{"formula": "HfZrTiN3", "sg": "C2/m", "case": "+0.5% biaxial strain in the (001) plane", "xc": "PET-OMat-S (machine-learned potential)", "energy relative to the unstrained cell [meV/atom]": 0.699, "mean in-plane stress, positive in tension [GPa]": 2.044}
{"formula": "Sr2RuGeO6", "sg": "I4/m, no. 87", "case": "fixed Sr2RuSnO6 cell", "xc": "PBEsol", "mean distance to the nearest neighbour [Å]": 2.089, "mean distance from the Ge site to its 6 nearest neighbours [Å]": 1.979}
{"formula": "HfZrSiGeO8", "sg": "I-4m2", "case": "+2.4% biaxial strain in the (001) plane", "xc": "PET-MAD-S 1.6 (machine-learned potential)", "volume [Å³/atom]": 11.7}
{"formula": "BaCdF2Cl2", "sg": "R-3m", "xc": "PET-MAD-S 1.6 (machine-learned potential)", "remark": "without LO-TO splitting", "top optical phonon [cm-1]": 255}
{"formula": "Nb2VN3", "sg": "Immm, no. 71", "xc": "PBEsol", "volume [Å³/atom]": 9.9}
{"formula": "MgZnCu", "sg": "Imma, no. 74", "case": "+3.6% uniaxial deformation along [100]", "xc": "PBE+D3(BJ)", "volume [Å³/atom]": 15.1}
{"formula": "AlB4N3As2", "sg": "Cm, no. 8", "xc": "GFN1-xTB (tight binding)", "remark": "doubtful: it relaxed to a cell whose proportions differ from the given one's by over 8%; without LO-TO splitting", "top optical phonon [cm-1]": 1177}
{"formula": "GaBNAs", "sg": "P-6m2, no. 187", "case": "+2% uniaxial deformation along [11-20]", "xc": "r²SCAN+D4", "energy relative to the unstrained cell [meV/atom]": 6.848, "uniaxial stress, positive in tension [GPa]": 6.787}
{"formula": "Sc2PbSnO6", "sg": "Pmn21, no. 31", "xc": "PBE", "hole mass (harmonic mean over directions) [m_e]": 1.650}
{"formula": "ordered In0.6Ga0.4P0.8As0.2", "sg": "R3m, no. 160", "xc": "PBE", "mean electron mass [m_e]": 0.03}
{"formula": "ordered Ge1.5Si1.5N4", "sg": "Pm, no. 6", "case": "under biaxial strain of -0.75% in the (001) plane", "xc": "LDA", "hole mass (harmonic mean over directions) [m_e]": 1.176}
{"formula": "MoW3S8", "sg": "Imm2", "xc": "LDA", "hole mass (harmonic mean over directions) [m_e]": 0.619}
{"formula": "Sr2HfMnO6", "sg": "P4/mmm, no. 123", "case": "P = 20 GPa", "xc": "PBEsol", "remark": "not the ground state", "largest spin moment on one atom [μB]": 2.583}
{"formula": "ordered Sn0.25Ge0.75S", "sg": "Pm, no. 6", "xc": "PBE0@PBE", "calculated smallest direct gap [eV]": 2.483, "observed": "Sn0.25Ge0.75S (Pnma): smallest direct gap = 1.43 eV (nanostructure, diffuse reflectance)"}
{"formula": "PdNiGe", "sg": "P4/nmm, no. 129", "case": "under biaxial strain of -1.5% in the (001) plane", "xc": "PBE", "volume [Å³/atom]": 13.7}
{"formula": "ordered Ga0.5Al0.5N", "sg": "Pmc21, no. 26", "case": "-1% uniaxial deformation along [010]", "xc": "r2SCAN", "static permittivity": 8.9}
{"formula": "Ba2ZrSnO6", "sg": "P4/mmm, no. 123", "case": "under biaxial strain of -0.5% in the (001) plane", "xc": "PET-OMat-S+D3(BJ) (machine-learned potential)", "lowest optical phonon at the zone centre (negative if imaginary) [cm⁻¹]": 89.92}
{"formula": "HfZrO4", "sg": "P-4m2", "case": "+1.6% uniaxial strain along [110], other dimensions held", "xc": "r2SCAN", "remark": "doubtful", "hole mass (harmonic mean over directions) [m_e]": 1.543}
{"formula": "L10 AuAg", "sg": "P4/mmm", "case": "-0.5% biaxial strain in the (100) plane", "xc": "EAM (force field)", "lowest optical phonon at the zone centre (negative if imaginary) [cm⁻¹]": 100.1}
{"formula": "SrC2N2S2", "sg": "C2/c, no. 15", "case": "under uniaxial strain of -2.4% in the [010] direction, other dimensions fixed", "xc": "HSEsol", "calculated smallest direct gap [eV]": 4.857}
{"formula": "B2 NiAl", "sg": "Pm-3m", "case": "+0.75% biaxial strain in the (001) plane", "xc": "PBEsol", "remark": "without LO-TO splitting", "top optical phonon [cm-1]": 301}
{"formula": "AlB2P2As", "sg": "P3m1, no. 156", "case": "under biaxial strain of +1% in the (10-10) plane", "xc": "PBEsol", "volume [Å³/atom]": 14.7}
{"formula": "ordered Al0.5In0.5CuO2", "sg": "P-3m1, no. 164", "case": "under biaxial strain of -0.8% in the (0001) plane", "xc": "PBE+D3(BJ)", "energy relative to the unstrained cell [meV/atom]": 1.073, "mean in-plane stress, positive in tension [GPa]": -1.798}
{"formula": "ordered Mg0.5Zn0.5O", "sg": "Cmmm, no. 65", "case": "under biaxial strain of +1.6% in the (001) plane", "xc": "r2SCAN", "volume [Å³/atom]": 12.5}
{"formula": "ordered AlP0.5As0.5", "sg": "R3m, no. 160", "xc": "PBE", "lowest optical phonon at the zone centre (negative if imaginary) [cm⁻¹]": 90.37, "mean electronic relative permittivity": 8.762, "long-wavelength refractive index (mean over directions)": 2.960, "birefringence (extraordinary less ordinary index)": 0.000}
{"formula": "ordered Ba0.5Sr0.5TiO3", "sg": "Cm, no. 8", "case": "+3% [100]/[010] shear strain", "xc": "WC", "energy relative to the unstrained cell [meV/atom]": 1.708, "shear stress [GPa]": 1.724}
{"formula": "silver subfluoride (Ag2F)", "sg": "P-3m1", "xc": "SevenNet-0 (machine-learned potential)", "elastic constant C44 [GPa]": 22.10, "Poisson's ratio (Hill average)": 0.402, "longitudinal speed of sound in a polycrystal [km/s]": 3.692, "transverse speed of sound in a polycrystal [km/s]": 1.497, "elastic Debye temperature [K]": 202.0}
{"formula": "Ca2P", "sg": "R-3m, no. 166", "xc": "PBE+D3", "volume [Å³/atom]": 33.9}
{"formula": "rhombohedral elemental bismuth", "xc": "LDA", "highest zone-centre vibration of the computed cell [cm⁻¹]": 97.97}
{"formula": "LaYAl2O6", "sg": "Imm2, no. 44", "xc": "SevenNet-0 (machine-learned potential)", "volume [Å³/atom]": 10.8}
{"formula": "CaMn2Pb2", "sg": "I4/mmm", "case": "spins alternating (100) planes", "xc": "r²SCAN+rVV10", "remark": "doubtful: it includes the strain energy of another functional's geometry", "energy relative to the ferromagnetic start [meV per Mn atom]": -56.39}
{"formula": "TiSiC2", "sg": "P63mc, no. 186", "xc": "PET-OMAD-S (machine-learned potential)", "volume [Å³/atom]": 11.6}